At the DFT (PBE) level, HfMo2N3 (P-6m2) (+3% biaxial strain parallel to (10-10), zero out-of-plane strain) shows an average nearest-neighbour interatomic distance of 2.249 angstrom, a shortest Mo–neighbor distance in the first coordination shell of 2.229 angstrom and a longest Mo–neighbour distance in the first coordination sphere of 2.260 angstrom.
According to GLLB-SC, CaCdSbI (Pmm2) (at 1 gigapascals) has an average electron effective mass of 0.25 m0.
At the HSE06@PBE level, SiC (P-6m2) (+1.2% biaxial strain in the (0001) plane) shows a theoretical E_g (direct) of 2.536 eV. When unstrained SiC (3C, F-43m) is measured, the smallest direct gap is 5.8 eV (X5v-X1c critical point transition, assigned with band calculation, reflectivity).
At the DFT (r2SCAN) level, HfTaMoC3 (C2/m) (remark: doubtful: it includes the strain energy of another functional's geometry) shows a ΔE vs. Imm2 order of -6.129 meV per atom.
According to DFT (PBE), TiCr3O6 (R3) has a cell volume per atom of 10.0 Å^3/atom.
According to DFT (PBEsol), SrZrO3 (strontium zirconate) (P4mm) (at 5 gigapascals) has a cell volume per atom of 13.7 Å^3/atom. In the lab, SrZrO3 (Pnma) at ambient pressure shows a volume of 13.79 Å³/atom (diffraction).
At the DFT (r2SCAN) level, FePtPdNi (Pmmm) shows a DOS near E_F (about ±0.2 eV) of 0.601 states/eV per atom, an average v_F of 4.170 10⁵ m/s, a spin polarization around the Fermi energy of -58.69 % and a largest local magnetic moment (spin contribution) of 3.403 μB.
According to WC, Mg2Co3Cu3C2 (P-4m2) (at 5 gigapascals) has a theoretical band gap of 0.00 eV.
According to DFT (PBEsol), IrCo4 (I4/mmm) (remark: doubtful) has a unit-cell parameter c of 17.05 angstrom.
At the DFT (PBEsol) level, Sc2O2S (scandium oxysulfide) (P63/mmc) (+1% uniaxial strain parallel to [1-100]) shows a length of lattice vector a of 3.532 angstrom, a unit-cell parameter c of 12.43 angstrom, a density of 3.834 g cm⁻³, an average nearest-neighbour interatomic distance of 2.213 angstrom, a shortest Sc–neighbor distance in the first coordination shell of 2.093 angstrom and a longest Sc–neighbour distance in the first coordination sphere of 2.145 angstrom. In the lab, unstrained Sc2O2S (hexagonal, P63/mmc) shows a = 3.527 Å.
At the MACE-MPA-0 (machine-learned potential) level, HfGe3Si2N8 (Pm) shows an arithmetic mean of the Voigt and Reuss shear moduli of 62.82 GPa, an isotropic Young's modulus in the Voigt–Reuss–Hill (VRH) scheme of 168.2 GPa, a Hill-averaged Poisson ratio of 0.339, a polycrystalline longitudinal elastic wave velocity v_l of 6.965 km/s, a transverse elastic wave velocity in the polycrystal of 3.437 km/s and a θ_D from elastic constants of 493.8 K.
According to DFT (PBEsol), Cs4SnS4 (P-43m) (+3.6% biaxial strain in the (001) plane) has a cell volume per atom of 38.8 Å^3/atom.
At the DFT (PBEsol) level, rhombohedral B13N2 shows a DOS near E_F (about ±0.4 eV) of 0.178 states/eV per atom.
According to DFT (PBEsol), PdNiGe2 (Pmn21) has a cell volume per atom of 14.5 Å^3/atom.
According to DFT (PBEsol), α-lithium gallate has a frequency of the lowest Γ-point optical mode (negative values denote imaginary frequencies) of 214.4 cm^-1, a direction-averaged optical dielectric constant of 3.736, an orientationally averaged refractive index in the long-wavelength limit of 1.933 and a birefringence Δn (n_e − n_o) of -0.156. Measurements on LiGaO2 (Pna21) find an electronic permittivity of 3.05 (along a) and a refractive index of 1.7477 (single crystal, at 500 nm, least principal value).
According to DFT (r2SCAN), NbAs (Fm-3m) has a DOS near E_F (about ±0.2 eV) of 0.869 states/eV per atom and an average v_F of 5.712 10⁵ m/s.